With LAK, we obtain for AuIn2 in P4/mmm an average DOS within approximately ±0.2 eV of the Fermi level of 0.413 states/eV per atom.
Calculations on MnPtNi<sub>4</sub> in #65 (-1.5% strain applied along the [100] axis) with HSE12s yield an average DOS within approximately ±0.2 eV of the Fermi level of 0.235 states/eV per atom, a spin polarization around the Fermi energy of -27.31 %, a largest atomic spin magnetic moment of 4.453 μB, an energy relative to the unstrained structure of 0.740 meV/atom and a uniaxial normal stress (compression negative) of -1.056 GPa.
Calculations on CaLa<sub>2</sub>GeO in #123 (at the lattice parameters of CaLa<sub>2</sub>SnO) with hybrid DFT (HSE06) yield an average DOS within approximately ±0.2 eV of the Fermi level of 0.699 states/eV per atom.
Calculations on ScGa<sub>2</sub> in #63 with DFT (PBEsol) yield an average DOS within approximately ±0.2 eV of the Fermi level of 0.556 states/eV per atom.
With optB86b-vdW, we obtain for IrRh<sub>7</sub> in #225 an average DOS within approximately ±0.2 eV of the Fermi level of 1.321 states/eV per atom.
With DFT (r2SCAN), we obtain for HfZnAl2 in I4/mmm (on the lattice of TaZnAl2) an average DOS within approximately ±0.2 eV of the Fermi level of 0.576 states/eV per atom, a ⟨v<sub>F</sub>⟩ of 5.306 10⁵ m/s, an orientationally averaged unscreened plasma frequency of 5.760 eV, an in-plane Drude plasma frequency of 5.744 eV, a Drude plasma frequency for light polarized along c of 5.792 eV and an orientation-averaged ρλ product of 9.472 10⁻¹⁶ Ω m².
Calculations on LaRuC<sub>2</sub> in #38 (at the lattice parameters of LaCoC<sub>2</sub>) with DFT-LDA yield an average DOS within approximately ±0.2 eV of the Fermi level of 0.432 states/eV per atom and a ⟨v<sub>F</sub>⟩ of 3.976 10⁵ m/s.
Calculations on In<sub>4</sub>AlN<sub>2</sub>As<sub>3</sub> in #160 (at the lattice parameters of Ga<sub>4</sub>AlN<sub>2</sub>As<sub>3</sub>) with WC yield an average DOS within approximately ±0.2 eV of the Fermi level of 0.127 states/eV per atom.
Calculations on NbZr2CN2 in Imm2 with TM yield an average DOS within approximately ±0.2 eV of the Fermi level of 0.331 states/eV per atom.
With DFT (PBEsol), we obtain for WMoSiGe3 in Cm (-1% uniaxial strain along [100]) an average DOS within approximately ±0.2 eV of the Fermi level of 0.184 states/eV per atom, an energy relative to the unstrained structure of 1.747 meV/atom and a uniaxial normal stress (compression negative) of -3.996 GPa.
Calculations on ZrTiLiIn in #99 with rSCAN yield an average DOS within approximately ±0.2 eV of the Fermi level of 0.479 states/eV per atom.
Calculations on cubic SrFeO<sub>3</sub> (+4.5% strain along [001], no Poisson relaxation) with r2SCAN+SOC yield an average DOS within approximately ±0.2 eV of the Fermi level of 0.150 states/eV per atom, a largest atomic spin magnetic moment of 3.424 μB and a largest magnitude of the atomic orbital moment μ<sub>L</sub> of 0.010 μB. When unstrained SrFeO3 (cubic perovskite, Pm-3m) is measured, the ordered moment is 2.96 μB (single crystal, for Fe, 2 K, single-crystal neutron diffraction).
With DFT-LDA, we obtain for Ga<sub>4</sub>N<sub>3</sub>As in #156 an average DOS within approximately ±0.2 eV of the Fermi level of 0.110 states/eV per atom.
With hybrid DFT (HSE06), we obtain for Zr<sub>4</sub>PdLi in #123 an average DOS within approximately ±0.2 eV of the Fermi level of 0.415 states/eV per atom, a polycrystalline shear modulus in the Voigt-Reuss-Hill approximation of 35.98 GPa, a VRH Young's modulus of 92.61 GPa, an elastic modulus C<sub>11</sub> of 154.6 GPa, an elastic modulus C<sub>12</sub> of 35.14 GPa and an elastic modulus C<sub>13</sub> of 63.08 GPa.
Calculations on Ti<sub>6</sub>P in #162 with MS0 yield an average DOS within approximately ±0.2 eV of the Fermi level of 0.592 states/eV per atom.
With DFT (PBEsol), we obtain for Ag<sub>2</sub>CuAsTe<sub>4</sub> in #82 (+1% isotropic strain within the (110) plane) an average DOS within approximately ±0.2 eV of the Fermi level of 0.357 states/eV per atom, an energy relative to the unstrained structure of 1.278 meV/atom and an average in-plane normal stress (+ tensile, − compressive) of 0.696 GPa.
Calculations on FeB-type TiSi in #62 (-0.8% isotropic strain within the (100) plane) with hybrid DFT (HSE06) yield an average DOS within approximately ±0.2 eV of the Fermi level of 0.179 states/eV per atom, an energy relative to the unstrained structure of 1.826 meV/atom and an average in-plane normal stress (+ tensile, − compressive) of -2.610 GPa.
Calculations on β-MoB ((100) biaxial strain, ε<sub>∥</sub> = +3.6%, ε<sub>⊥</sub> = 0) with revTPSS yield an average DOS within approximately ±0.2 eV of the Fermi level of 0.495 states/eV per atom, a ⟨v<sub>F</sub>⟩ of 5.496 10⁵ m/s, an energy relative to the unstrained structure of 58.60 meV/atom and an average in-plane normal stress (+ tensile, − compressive) of 23.59 GPa.
With BEEF-vdW, we obtain for Ca<sub>2</sub>AuZn<sub>3</sub> in #8 an average DOS within approximately ±0.2 eV of the Fermi level of 0.592 states/eV per atom.
With HSE12s+SOC, we obtain for GeSiC in #156 (under 3 GPa pressure) an average DOS within approximately ±0.2 eV of the Fermi level of 0.152 states/eV per atom.
Calculations on Pd<sub>4</sub>AuSn in #12 (+1.5% strain along [001], no Poisson relaxation) with DFT (r2SCAN) yield an average DOS within approximately ±0.2 eV of the Fermi level of 0.375 states/eV per atom, an energy relative to the unstrained structure of 2.235 meV/atom and a uniaxial normal stress (compression negative) of 2.867 GPa.
With DFT (r2SCAN), we obtain for MoVRuC in #164 an average DOS within approximately ±0.2 eV of the Fermi level of 0.665 states/eV per atom.
Calculations on CaZnAgIn in #216 (at the lattice parameters of CaAuAgIn) with r2SCAN+SOC yield an average DOS within approximately ±0.2 eV of the Fermi level of 0.307 states/eV per atom and a ⟨v<sub>F</sub>⟩ of 9.181 10⁵ m/s.
With hybrid DFT (HSE06), we obtain for ordered ScSe<sub>0.5</sub>S<sub>0.5</sub> in #160 an average DOS within approximately ±0.2 eV of the Fermi level of 0.132 states/eV per atom.